Relaxed structures from a DFT study of Li on C's site in C (Fd-3m)

They can include metastable forms and reference structures, such as a clean host or a free molecule. Learned potentials proposed many of the starting structures, and made any amorphous part.

A periodic cell (C127Li, net moment 1 μB), relaxed in r2SCAN with forces of up to 0.35 eV/Å left:
128
Lattice="7.1195 -7.1195 0 7.1195 0 7.1195 0 -7.1195 7.1195" pbc="T T T"
C 4.881 -3.985 1.339
C 3.133 -2.24 1.342
C 6.513 -5.669 1.471
C 1.45 -0.628 1.486
C 5.763 -6.667 2.248
C 4.003 -4.891 2.23
C 2.227 -3.119 2.231
C 7.57 -8.48 2.252
C 6.677 -7.562 3.125
C 4.879 -5.781 3.139
C 8.449 -5.79 3.123
C 3.12 -4.001 3.116
C 6.671 -3.988 3.135
C 1.337 -2.243 3.14
C 4.9 -2.219 3.122
C 3.131 -0.449 3.136
C 7.566 -10.23 4.005
C 5.783 -8.454 4.009
C 9.349 -8.455 4.018
C 4.006 -6.672 4.006
C 7.562 -6.675 4.013
C 2.229 -4.887 3.997
C 5.783 -4.888 4.016
C 4.008 -3.109 4.01
C 6.676 -9.342 4.899
C 4.896 -7.562 4.899
C 8.458 -7.563 4.903
C 3.137 -5.78 4.872
C 6.676 -5.781 4.902
C 10.239 -5.783 4.899
C 1.336 -3.979 4.871
C 4.9 -3.996 4.902
C 8.457 -4.002 4.898
C 3.124 -2.218 4.903
C 6.681 -2.22 4.896
C 4.901 -0.436 4.897
C 7.577 -11.992 5.754
C 5.786 -10.235 5.788
C 9.348 -10.224 5.783
C 4 -8.451 5.788
C 7.565 -8.452 5.789
C 11.134 -8.445 5.792
C 2.238 -6.656 5.753
C 5.784 -6.672 5.789
C 9.347 -6.671 5.79
C 4.011 -4.888 5.783
C 7.566 -4.891 5.789
C 5.792 -3.105 5.791
C 1.443 -5.658 6.489
C 6.66 -0.464 6.644
C 6.682 -11.125 6.676
C 4.896 -9.341 6.676
C 8.459 -9.339 6.677
C 3.109 -7.555 6.679
C 6.676 -7.562 6.678
C 10.239 -7.561 6.679
C 4.897 -5.78 6.676
C 8.456 -5.782 6.678
C 12.021 -5.783 6.681
C 3.132 -3.986 6.67
C 6.677 -4.001 6.679
C 10.237 -4.004 6.677
C 4.902 -2.218 6.681
C 8.456 -2.222 6.679
C 9.345 -12.004 7.54
C 5.771 -12.005 7.575
C 4.005 -10.232 7.567
C 7.563 -10.232 7.563
C 11.132 -10.225 7.566
C 2.231 -8.474 7.576
C 5.785 -8.452 7.567
C 9.346 -8.451 7.568
C 12.929 -8.431 7.567
C 4.003 -6.674 7.563
C 7.564 -6.672 7.567
C 11.128 -6.671 7.568
C 5.785 -4.892 7.567
C 9.345 -4.893 7.567
C 7.566 -3.112 7.568
Li 7.883 -13.533 7.812
C 8.449 -11.124 8.446
C 3.11 -5.792 8.444
C 6.677 -9.341 8.457
C 10.239 -9.342 8.455
C 4.897 -7.562 8.456
C 8.457 -7.562 8.457
C 12.02 -7.558 8.457
C 6.676 -5.782 8.457
C 10.237 -5.781 8.457
C 4.896 -4.002 8.456
C 8.457 -4.004 8.456
C 6.68 -2.224 8.459
C 11.118 -12.015 9.342
C 9.343 -10.235 9.342
C 12.906 -10.232 9.345
C 7.565 -8.452 9.346
C 11.126 -8.45 9.344
C 5.784 -6.672 9.346
C 9.346 -6.672 9.344
C 7.566 -4.893 9.345
C 9.346 -13.81 9.36
C 7.553 -12.009 9.354
C 5.784 -10.226 9.35
C 4.012 -8.454 9.351
C 10.233 -11.124 10.233
C 8.457 -9.342 10.235
C 12.014 -9.343 10.234
C 6.679 -7.559 10.236
C 10.237 -7.562 10.234
C 4.896 -5.782 10.235
C 8.458 -5.782 10.233
C 6.677 -4.003 10.234
C 11.13 -13.791 11.131
C 9.345 -12.014 11.126
C 12.905 -12.011 11.124
C 7.569 -10.226 11.132
C 11.124 -10.233 11.126
C 9.345 -8.451 11.123
C 5.79 -8.447 11.13
C 7.567 -6.67 11.124
C 12.015 -11.124 12.016
C 10.233 -9.343 12.016
C 8.46 -7.559 12.011
C 6.68 -5.777 12.01
C 12.926 -13.79 12.918
C 11.127 -12.014 12.909
C 9.344 -10.233 12.909
C 7.569 -8.433 12.919

A periodic cell (C127Li, charge +1, net moment 2 μB), relaxed in r2SCAN with forces of up to 0.15 eV/Å left:
128
Lattice="7.1195 -7.1195 0 7.1195 0 7.1195 0 -7.1195 7.1195" pbc="T T T"
C 4.879 -3.987 1.343
C 3.14 -2.24 1.348
C 6.541 -5.695 1.425
C 1.502 -0.616 1.513
C 7.573 -8.467 2.247
C 5.777 -6.666 2.23
C 4.003 -4.89 2.229
C 2.23 -3.117 2.233
C 6.68 -7.557 3.121
C 4.88 -5.777 3.132
C 8.454 -5.789 3.119
C 3.118 -4 3.12
C 6.664 -3.995 3.125
C 1.34 -2.24 3.14
C 4.9 -2.22 3.121
C 3.139 -0.447 3.141
C 7.567 -10.229 4.009
C 9.35 -8.453 4.018
C 5.786 -8.449 4.009
C 4.008 -6.67 4.005
C 7.565 -6.672 4.01
C 2.23 -4.886 4.002
C 5.787 -4.891 4.01
C 4.012 -3.109 4.01
C 6.678 -9.339 4.899
C 4.898 -7.558 4.899
C 8.457 -7.56 4.902
C 3.14 -5.772 4.879
C 6.679 -5.779 4.901
C 10.234 -5.779 4.899
C 1.339 -3.979 4.879
C 4.9 -3.998 4.9
C 8.457 -3.999 4.899
C 3.119 -2.219 4.901
C 6.665 -2.223 4.895
C 4.881 -0.441 4.889
C 7.572 -11.992 5.771
C 5.786 -10.229 5.79
C 9.35 -10.221 5.786
C 4.007 -8.448 5.79
C 7.565 -8.449 5.79
C 11.124 -8.448 5.791
C 2.246 -6.661 5.771
C 5.789 -6.67 5.789
C 9.345 -6.669 5.79
C 4.017 -4.886 5.786
C 7.567 -4.888 5.789
C 5.788 -3.108 5.793
C 1.501 -5.607 6.502
C 6.554 -0.516 6.603
C 6.679 -11.119 6.681
C 4.898 -9.34 6.68
C 8.457 -9.337 6.679
C 3.124 -7.553 6.685
C 6.679 -7.559 6.68
C 10.232 -7.559 6.68
C 4.904 -5.778 6.678
C 8.456 -5.779 6.679
C 12.006 -5.779 6.679
C 3.139 -3.979 6.672
C 6.678 -3.999 6.679
C 10.233 -3.999 6.679
C 4.881 -2.23 6.677
C 8.455 -2.218 6.688
Li 7.791 -13.764 7.595
C 5.777 -12.009 7.572
C 9.364 -11.993 7.561
C 4.008 -10.234 7.568
C 7.565 -10.229 7.567
C 11.128 -10.224 7.572
C 2.246 -8.467 7.578
C 5.789 -8.45 7.568
C 9.344 -8.449 7.57
C 12.901 -8.445 7.568
C 4.015 -6.67 7.569
C 7.567 -6.669 7.57
C 11.122 -6.669 7.569
C 5.788 -4.888 7.571
C 9.344 -4.889 7.569
C 7.565 -3.109 7.571
C 8.454 -11.12 8.45
C 6.678 -9.339 8.46
C 10.234 -9.34 8.46
C 4.904 -7.561 8.461
C 8.456 -7.559 8.46
C 12.005 -7.559 8.459
C 3.123 -5.786 8.453
C 6.678 -5.779 8.459
C 10.231 -5.78 8.459
C 4.898 -3.999 8.459
C 8.456 -4.001 8.46
C 6.68 -2.219 8.457
C 7.571 -12.032 9.326
C 11.126 -12.01 9.348
C 5.787 -10.229 9.347
C 9.344 -10.232 9.348
C 12.906 -10.228 9.349
C 7.567 -8.45 9.35
C 11.122 -8.449 9.35
C 9.344 -6.669 9.349
C 7.565 -4.889 9.349
C 9.365 -13.798 9.366
C 4.017 -8.452 9.353
C 5.788 -6.668 9.351
C 10.237 -11.12 10.238
C 8.457 -9.339 10.239
C 12.016 -9.338 10.238
C 6.678 -7.559 10.239
C 10.233 -7.559 10.24
C 4.898 -5.78 10.24
C 8.456 -5.779 10.238
C 6.677 -3.999 10.239
C 11.128 -13.787 11.134
C 9.344 -12.01 11.126
C 12.906 -12.009 11.13
C 7.573 -10.229 11.129
C 11.126 -10.228 11.13
C 5.788 -8.446 11.131
C 9.344 -8.448 11.132
C 7.565 -6.667 11.129
C 12.016 -11.12 12.02
C 10.236 -9.338 12.021
C 8.455 -7.551 12.02
C 6.68 -5.781 12.019
C 12.9 -13.791 12.912
C 11.122 -12.008 12.909
C 9.344 -10.226 12.91
C 7.572 -8.424 12.934

A periodic cell (C127Li, charge +1), relaxed in HSE06 with forces of up to 0.12 eV/Å left:
128
Lattice="7.1195 -7.1195 0 7.1195 0 7.1195 0 -7.1195 7.1195" pbc="T T T"
C 4.882 -3.992 1.341
C 3.137 -2.24 1.348
C 6.543 -5.694 1.437
C 1.493 -0.617 1.525
C 5.774 -6.673 2.234
C 4.001 -4.892 2.228
C 2.227 -3.118 2.232
C 7.568 -8.471 2.253
C 6.678 -7.561 3.126
C 4.881 -5.78 3.13
C 8.455 -5.789 3.123
C 3.118 -4.001 3.117
C 6.665 -3.996 3.126
C 1.338 -2.243 3.143
C 4.9 -2.222 3.119
C 3.14 -0.448 3.143
C 7.562 -10.23 4.008
C 5.783 -8.451 4.011
C 9.348 -8.454 4.018
C 4.007 -6.674 4.003
C 7.564 -6.672 4.012
C 2.228 -4.887 3.999
C 5.785 -4.893 4.009
C 4.01 -3.111 4.008
C 6.675 -9.34 4.901
C 4.897 -7.56 4.9
C 8.456 -7.562 4.901
C 3.14 -5.774 4.873
C 6.677 -5.781 4.9
C 10.232 -5.78 4.9
C 1.338 -3.979 4.874
C 4.9 -4 4.898
C 8.454 -4 4.9
C 3.119 -2.221 4.9
C 6.666 -2.226 4.891
C 4.882 -0.442 4.887
C 7.569 -11.99 5.763
C 5.784 -10.231 5.789
C 9.347 -10.224 5.785
C 4.004 -8.45 5.789
C 7.565 -8.451 5.79
C 11.121 -8.449 5.789
C 2.244 -6.661 5.764
C 5.786 -6.671 5.789
C 9.342 -6.671 5.789
C 4.015 -4.888 5.784
C 7.565 -4.891 5.789
C 5.786 -3.109 5.79
C 1.493 -5.606 6.491
C 6.545 -0.527 6.58
C 6.68 -11.12 6.678
C 4.897 -9.34 6.68
C 8.456 -9.34 6.678
C 3.122 -7.553 6.684
C 6.676 -7.561 6.679
C 10.232 -7.56 6.679
C 4.901 -5.779 6.677
C 8.455 -5.781 6.679
C 12.005 -5.779 6.676
C 3.137 -3.982 6.67
C 6.677 -4 6.678
C 10.232 -4 6.678
C 4.883 -2.229 6.676
C 8.452 -2.22 6.686
Li 7.811 -13.787 7.572
C 5.778 -12.013 7.566
C 9.357 -11.997 7.56
C 4.007 -10.234 7.565
C 7.564 -10.232 7.567
C 11.126 -10.225 7.571
C 2.238 -8.465 7.575
C 5.786 -8.451 7.569
C 9.342 -8.451 7.567
C 12.897 -8.446 7.571
C 4.011 -6.67 7.568
C 7.564 -6.671 7.568
C 11.12 -6.671 7.568
C 5.787 -4.89 7.568
C 9.342 -4.891 7.568
C 7.563 -3.111 7.57
C 8.453 -11.122 8.45
C 6.677 -9.341 8.458
C 10.232 -9.341 8.459
C 4.901 -7.562 8.459
C 8.455 -7.561 8.457
C 12.004 -7.561 8.46
C 3.122 -5.788 8.453
C 6.677 -5.781 8.457
C 10.232 -5.781 8.457
C 4.897 -4.001 8.456
C 8.456 -4.002 8.459
C 6.68 -2.222 8.458
C 7.572 -12.026 9.337
C 11.124 -12.01 9.347
C 5.786 -10.232 9.346
C 9.342 -10.233 9.347
C 12.903 -10.229 9.347
C 7.564 -8.451 9.347
C 11.12 -8.452 9.349
C 5.787 -6.67 9.347
C 9.342 -6.671 9.347
C 7.564 -4.891 9.346
C 9.363 -13.801 9.371
C 4.015 -8.454 9.352
C 10.233 -11.122 10.237
C 8.454 -9.34 10.236
C 12.015 -9.341 10.239
C 6.677 -7.561 10.236
C 10.233 -7.562 10.236
C 4.896 -5.782 10.236
C 8.456 -5.779 10.234
C 6.675 -4 10.236
C 11.126 -13.787 11.133
C 9.343 -12.01 11.128
C 12.902 -12.009 11.125
C 7.571 -10.23 11.127
C 11.123 -10.231 11.128
C 9.343 -8.451 11.128
C 5.785 -8.448 11.127
C 7.564 -6.668 11.124
C 12.015 -11.12 12.017
C 10.234 -9.339 12.019
C 8.455 -7.553 12.012
C 6.678 -5.78 12.01
C 12.893 -13.788 12.902
C 11.12 -12.009 12.907
C 9.343 -10.228 12.908
C 7.572 -8.435 12.918

A periodic cell (C127Li, charge +1), relaxed in DD-RSH-CAM with forces of up to 0.11 eV/Å left:
128
Lattice="7.1195 -7.1195 0 7.1195 0 7.1195 0 -7.1195 7.1195" pbc="T T T"
C 4.882 -3.992 1.341
C 3.137 -2.24 1.348
C 6.542 -5.691 1.44
C 1.492 -0.614 1.522
C 5.774 -6.672 2.235
C 4.001 -4.891 2.229
C 2.227 -3.117 2.232
C 7.569 -8.47 2.252
C 6.679 -7.561 3.126
C 4.881 -5.78 3.13
C 8.455 -5.788 3.123
C 3.118 -4.001 3.117
C 6.665 -3.996 3.126
C 1.338 -2.242 3.142
C 4.9 -2.222 3.119
C 3.14 -0.447 3.143
C 7.562 -10.23 4.008
C 5.783 -8.451 4.011
C 9.348 -8.454 4.018
C 4.007 -6.673 4.003
C 7.564 -6.672 4.012
C 2.228 -4.887 3.999
C 5.785 -4.893 4.01
C 4.01 -3.111 4.008
C 6.676 -9.34 4.901
C 4.897 -7.559 4.9
C 8.456 -7.562 4.901
C 3.14 -5.775 4.874
C 6.677 -5.781 4.9
C 10.233 -5.78 4.9
C 1.338 -3.979 4.874
C 4.9 -4 4.899
C 8.454 -4 4.9
C 3.118 -2.221 4.9
C 6.666 -2.226 4.89
C 4.882 -0.442 4.886
C 7.569 -11.991 5.764
C 5.784 -10.231 5.79
C 9.347 -10.224 5.785
C 4.004 -8.45 5.789
C 7.565 -8.451 5.79
C 11.121 -8.449 5.789
C 2.244 -6.661 5.764
C 5.786 -6.671 5.789
C 9.342 -6.671 5.789
C 4.014 -4.888 5.784
C 7.565 -4.891 5.789
C 5.786 -3.109 5.79
C 1.492 -5.609 6.494
C 6.544 -0.53 6.578
C 6.681 -11.12 6.678
C 4.897 -9.34 6.68
C 8.456 -9.341 6.678
C 3.122 -7.553 6.684
C 6.676 -7.561 6.679
C 10.232 -7.56 6.679
C 4.901 -5.779 6.677
C 8.455 -5.781 6.679
C 12.005 -5.78 6.677
C 3.137 -3.982 6.67
C 6.677 -4 6.678
C 10.232 -4 6.678
C 4.883 -2.23 6.676
C 8.453 -2.22 6.686
Li 7.796 -13.787 7.572
C 5.778 -12.013 7.566
C 9.357 -11.997 7.561
C 4.006 -10.234 7.566
C 7.564 -10.232 7.567
C 11.126 -10.225 7.571
C 2.238 -8.464 7.575
C 5.786 -8.451 7.569
C 9.342 -8.451 7.567
C 12.898 -8.446 7.571
C 4.011 -6.67 7.568
C 7.564 -6.671 7.568
C 11.12 -6.671 7.568
C 5.787 -4.89 7.568
C 9.342 -4.891 7.568
C 7.564 -3.111 7.569
C 8.453 -11.123 8.451
C 6.677 -9.341 8.458
C 10.232 -9.341 8.459
C 4.901 -7.562 8.459
C 8.455 -7.561 8.457
C 12.005 -7.561 8.46
C 3.122 -5.788 8.453
C 6.677 -5.781 8.457
C 10.232 -5.781 8.457
C 4.897 -4.001 8.456
C 8.456 -4.002 8.459
C 6.681 -2.222 8.457
C 7.571 -12.025 9.339
C 11.124 -12.01 9.348
C 5.786 -10.231 9.346
C 9.342 -10.233 9.348
C 12.903 -10.229 9.347
C 7.565 -8.451 9.347
C 11.12 -8.452 9.349
C 5.787 -6.67 9.347
C 9.342 -6.671 9.346
C 7.564 -4.891 9.346
C 9.363 -13.801 9.371
C 4.015 -8.454 9.352
C 10.234 -11.122 10.237
C 8.454 -9.341 10.237
C 12.015 -9.341 10.239
C 6.677 -7.561 10.236
C 10.233 -7.562 10.236
C 4.896 -5.782 10.236
C 8.457 -5.779 10.234
C 6.676 -4 10.236
C 11.126 -13.788 11.133
C 9.343 -12.01 11.128
C 12.902 -12.01 11.125
C 7.571 -10.23 11.127
C 11.123 -10.231 11.127
C 9.344 -8.451 11.128
C 5.785 -8.448 11.127
C 7.564 -6.669 11.124
C 12.015 -11.12 12.018
C 10.235 -9.339 12.019
C 8.455 -7.553 12.012
C 6.678 -5.78 12.01
C 12.893 -13.788 12.902
C 11.12 -12.009 12.907
C 9.343 -10.228 12.908
C 7.572 -8.436 12.917
